DFT results

* NaMnO2 (P2/c): DFT-HSE06 theoretical largest gap near EF 3.710 eV, theoretical occupied-unoccupied gap 3.710 eV, highest spin magnetic moment among all atomic sites 3.723 μB; vs measured: NaMnO2 (C2/m): ordered moment = 2.92 μB (for Mn)